DFT results

tetragonal ZrIrPt2 (P4/mmm, #123) / r2SCAN (remark: metallic, and in good metals electrons carry most of the heat) / bulk/shear modulus ratio: 2.04 / longitudinal sound velocity: 4.93 km s⁻¹ / shear wave velocity: 2.69 km s⁻¹ / v_m: 3.00 km s⁻¹ / Θ_D: 354 K / minimum lattice thermal conductivity: 0.91 W/(m K)
tetragonal Ca2Zn4AlSi3 (P-4m2, #115) / r2SCAN (remark: metallic, and in good metals electrons carry most of the heat) / bulk/shear modulus ratio: 1.67 / longitudinal sound velocity: 5.68 km s⁻¹ / shear wave velocity: 3.28 km s⁻¹ / v_m: 3.64 km s⁻¹ / Θ_D: 414 K / minimum lattice thermal conductivity: 0.99 W/(m K)
tetragonal NaLiS (P4/nmm, #129) / r2SCAN / bulk/shear modulus ratio: 1.45 / longitudinal sound velocity: 6.10 km s⁻¹ / shear wave velocity: 3.66 km s⁻¹ / v_m: 4.05 km s⁻¹ / Θ_D: 465 K / minimum lattice thermal conductivity: 1.1 W/(m K)
NbRh2Al3 (P4/mmm) / r2SCAN (remark: metallic, and in good metals electrons carry most of the heat) / bulk/shear modulus ratio: 1.92 / longitudinal sound velocity: 6.58 km s⁻¹ / shear wave velocity: 3.65 km s⁻¹ / v_m: 4.06 km s⁻¹ / Θ_D: 498 K / minimum lattice thermal conductivity: 1.3 W/(m K)
rock salt PbSe / r²SCAN+rVV10 / bulk/shear modulus ratio: 1.78 / longitudinal sound velocity: 3.40 km s⁻¹ / shear wave velocity: 1.93 km s⁻¹ / v_m: 2.15 km s⁻¹ / Θ_D: 208 K / minimum lattice thermal conductivity: 0.43 W/(m K) [experiment: longitudinal speed of sound = 3200 m/s (300 K, ultrasonic pulse-echo), transverse speed of sound = 1760 m/s, or 1.76 km/s (NaCl type), mean speed of sound = 1.963 km/s, Debye temperature = 138 K (cubic, single crystal)]
cubic Cr3As (Pm-3n, #223) / r2SCAN (remark: metallic, and in good metals electrons carry most of the heat) / bulk/shear modulus ratio: 0.60 / longitudinal sound velocity: 4.58 km s⁻¹ / shear wave velocity: 3.29 km s⁻¹ / v_m: 3.56 km s⁻¹ / Θ_D: 449 K / minimum lattice thermal conductivity: 1.1 W/(m K)
orthorhombic CaYRh2In4 (Amm2, #38) / r2SCAN (remark: metallic, and in good metals electrons carry most of the heat) / bulk/shear modulus ratio: 3.02 / longitudinal sound velocity: 4.02 km s⁻¹ / shear wave velocity: 1.93 km s⁻¹ / v_m: 2.17 km s⁻¹ / Θ_D: 231 K / minimum lattice thermal conductivity: 0.56 W/(m K)
CaLa5Mg4 (P4/mmm) / r2SCAN (remark: metallic, and in good metals electrons carry most of the heat) / bulk/shear modulus ratio: 1.59 / longitudinal sound velocity: 3.65 km s⁻¹ / shear wave velocity: 2.14 km s⁻¹ / v_m: 2.37 km s⁻¹ / Θ_D: 219 K / minimum lattice thermal conductivity: 0.42 W/(m K)
monoclinic C12H28Cd3N30O2 (C2, #5) / r²SCAN+rVV10 / bulk/shear modulus ratio: 2.75 / longitudinal sound velocity: 4.51 km s⁻¹ / shear wave velocity: 2.23 km s⁻¹ / v_m: 2.50 km s⁻¹ / Θ_D: 359 K / minimum lattice thermal conductivity: 1.2 W/(m K)
eta-Mo3Mn3C / r2SCAN (remark: metallic, and in good metals electrons carry most of the heat) / bulk/shear modulus ratio: 1.46 / longitudinal sound velocity: 6.40 km s⁻¹ / shear wave velocity: 3.83 km s⁻¹ / v_m: 4.24 km s⁻¹ / Θ_D: 537 K / minimum lattice thermal conductivity: 1.4 W/(m K)
tetragonal YHf2Ru3 (P4/mmm, #123) / r2SCAN (remark: metallic, and in good metals electrons carry most of the heat) / bulk/shear modulus ratio: 2.02 / longitudinal sound velocity: 4.97 km s⁻¹ / shear wave velocity: 2.71 km s⁻¹ / v_m: 3.02 km s⁻¹ / Θ_D: 346 K / minimum lattice thermal conductivity: 0.85 W/(m K)
tetragonal Fe13Co3 (P4/mmm, #123) / r2SCAN (remark: metallic, and in good metals electrons carry most of the heat) / bulk/shear modulus ratio: 2.14 / longitudinal sound velocity: 6.18 km s⁻¹ / shear wave velocity: 3.32 km s⁻¹ / v_m: 3.70 km s⁻¹ / Θ_D: 489 K / minimum lattice thermal conductivity: 1.4 W/(m K)